At the PBEsol level, Fe<sub>2</sub>Co<sub>3</sub>Pt [Cmmm] (-0.8% (100) biaxial strain) shows a longest Pt–neighbour distance in the first coordination sphere of 2.851 Å and a (100) out-of-plane strain of 0.537 %.

At the PBE level, LaAgO2 [R-3m] (at 2.5 GPa) shows a calculated lowest direct bandgap of 3.014 eV.

At the r2SCAN+D3(BJ) level, InSb3Te6 [Cm] (+1.8% shear strain between [001] and [010]) shows a calculated lowest direct bandgap of 0.702 eV.

According to LDA, VW<sub>3</sub>S<sub>7</sub>Se [P3m1] has a density of states N(E) averaged over approximately E<sub>F</sub> ± 0.4 eV of 0.226 states/eV per atom.

According to PBE, Ca<sub>3</sub>PVO<sub>7</sub> [I4mm] has a volume of 11.3 Å^3/atom.

According to PBEsol, HfTa2NbN4 [P3m1] (P3m1 order with 10% unlike pairs) has a density of states N(E) averaged over approximately E<sub>F</sub> ± 0.4 eV of 0.242 states/eV per atom and a ΔE relative to the P3m1 ordered structure (20% unlike pairs) of 9.269 meV atom⁻¹.

At the PBEsol level, B<sub>3</sub>InN<sub>2</sub>As<sub>2</sub> [P3m1] shows a density of states N(E) averaged over approximately E<sub>F</sub> ± 0.2 eV of 0.065 states/eV per atom.

Measurements on ZrO2 (monoclinic, P21/c) find a smallest direct gap of 5.3 eV (electron energy loss spectroscopy). According to PBE, anatase-type zirconia has a calculated lowest direct bandgap of 4.127 eV.